GeO (P212121, orthorhombic) / r2SCANh (remark: without LO-TO splitting) / ω_max(Γ) 675 cm-1
RaLu2O4 (Cmcm, orthorhombic) / PBE0 (remark: without LO-TO splitting) / ω_max(Γ) 585 cm-1
orthorhombic LaScO3 / HSE06 (remark: without LO-TO splitting) / ω_max(Γ) 673 cm-1
In2V2O7 (C2/m, monoclinic) / r2SCAN+U (remark: without LO-TO splitting) / ω_max(Γ) 792 cm-1
FeVSbO6 (P42nm, tetragonal) / r2SCAN (remark: without LO-TO splitting) / ω_max(Γ) 778 cm-1
K3SbSe4 (R3c, rhombohedral) / HSEsol (remark: without LO-TO splitting) / ω_max(Γ) 271 cm-1
Li2NiW2O8 (P-1) / r2SCAN+U (remark: without LO-TO splitting) / ω_max(Γ) 917 cm-1; vs experimental value: highest zone-centre phonon = 915 cm⁻¹ (powder, infrared absorption)
PbDy2S4 (Pnma, orthorhombic) / HSE06 (remark: without LO-TO splitting) / ω_max(Γ) 336 cm-1